DFT results

crystal  space group  system  theory  remark  volume [Å³ per atom]  measured
ferroelectric orthorhombic HfO<sub>2</sub>  -  at a pressure of 5 GPa  MACE-MPA-0 (machine-learned potential)  -  11.0  HfO2 (P21/c) at ambient pressure: volume = 11.53 Å³/atom (diffraction)
NiO  R-3m  ε_[0001] = +2.4%, uniaxial  rigid-ion Morse (force field)  -  9.3  unstrained NiO (Fm-3m): volume = 9.11 Å³/atom (diffraction)
ordered Mg<sub>0.5</sub>Zn<sub>0.5</sub>O  P-4m2  -  PBE  -  12.3  -
GaCuO<sub>2</sub>  P3m1  -  LDA  doubtful: it relaxed to a cell whose proportions differ from the given one's by over 8%  10.8  GaCuO2 (R-3m): volume = 11.32 Å³/atom (diffraction)
MoW<sub>3</sub>Se<sub>6</sub>Te<sub>2</sub>  P3m1  +1.5% biaxial strain parallel to (0001)  PBE+D3(BJ)  -  21.4  -
ordered Hf<sub>0.5</sub>Ti<sub>0.5</sub>Se<sub>2</sub>  Cmmm  ε_[100] = +1.5%, uniaxial  PET-MAD-S 1.6 (machine-learned potential)  -  24.5  -
GaScP<sub>2</sub>O<sub>8</sub>  P-4  -  r2SCAN  -  17.0  -
orthorhombic PtSi  Pnma  ε_[100] = +2%, uniaxial  PBE  -  15.5  unstrained PtSi (Pnma): volume = 14.95 Å³/atom (diffraction)
ilmenite-type MgGeO3  R-3  -  PBE  -  10.1  volume = 9.67 Å³/atom (diffraction)
BaSrTi2O6  Amm2  +0.75% uniaxial strain along [001]  PBE  -  13.0  -
InSc<sub>2</sub>N<sub>3</sub>  P-3m1  at a pressure of 4.5 GPa  revPBE  -  12.0  -
CoPtSi2  P4/mmm  -  PBEsol  -  12.3  -
Li2CuP  Fm-3m  -  vdW-DF-cx  -  12.5  Li2CuP (P-3m1): volume = 13.68 Å³/atom (diffraction)
GeF<sub>2</sub>  Pnma  -  SevenNet-l3i5 (machine-learned potential)  -  16.0  GeF2 (P212121): volume = 16.73 Å³/atom (diffraction)
PtRu  P-6m2  -3% biaxial strain parallel to (11-20)  PBEsol  -  13.9  -
Ni<sub>2</sub>CoSi<sub>6</sub>  Immm  -  PBEsol  -  12.7  -